CdO3Sn (C2/m), -3% (010) biaxial strain / PBE / calculated minimum direct band gap: 0.468 eV; vs measured: unstrained CdO3Sn (Pnma): band gap 3.0 eV (powder)
PdTe2, freestanding sheet, under an in-plane biaxial strain of -2% / r²SCAN / E_vac − E_VBM: 5.25 eV
YCu2Ge2 (I4/mmm) / PBEsol / calculated band gap: 0.00 eV
Co2Fe2N (P4/mmm), +0.8% (001) biaxial strain / MACE-MPA-0 (machine-learned potential) / E_strained − E_unstrained: 1.271 meV/atom / average in-plane stress (tensile positive): 2.412 GPa
Cs2LiS4V (Fddd), uniaxial strain ∥ [010]: +2.4%, transverse dimensions constant / LDA / hole effective mass (harmonic mean over directions): 1.938 mₑ / E_strained − E_unstrained: 1.369 meV/atom / uniaxial stress (tension positive): 0.646 GPa
ordered Al0.5In0.5BSb2 (P222) / PBEsol / density of electronic states g(E) within roughly 0.2 eV on either side of the Fermi level: 0.382 states/eV per atom
NbO5V (Pm), +1.6% biaxial strain parallel to (001), zero out-of-plane strain / PBEsol (remark: doubtful) / conduction-band effective mass: 0.75 mₑ
Pd, +1% (001) biaxial strain / PBE / density of electronic states g(E) within roughly 0.2 eV on either side of the Fermi level: 2.242 states/eV per atom / average Fermi velocity: 2.798 10⁵ m/s / E_strained − E_unstrained: 1.340 meV/atom / average in-plane stress (tensile positive): 1.249 GPa
AlScSe3 (P6_3/mmc) / SevenNet-l3i5 (machine-learned potential) / frequency of the lowest Γ-point optical mode (negative values denote imaginary frequencies): -110.9 cm⁻¹
anhydrite (CaSO4) (Cmcm), -0.8% biaxial strain in the (001) plane / HSE06@PBE / calculated band gap: 8.17 eV
ordered CuGa0.5Al0.5O2 (P-3m1) / PBEsol / elastic constant C33: 539.1 GPa / elastic constant C44: 33.49 GPa / Poisson's ratio (Voigt–Reuss–Hill average): 0.322 / polycrystalline longitudinal sound velocity: 6.844 km/s / polycrystalline shear wave velocity: 3.506 km/s / ΘD (elastic): 535.1 K
Ag6SnZn (Pmm2) / PBE+D3 (remark: doubtful: it includes the strain energy of another functional's geometry) / heat of formation: -0.07 eV per atom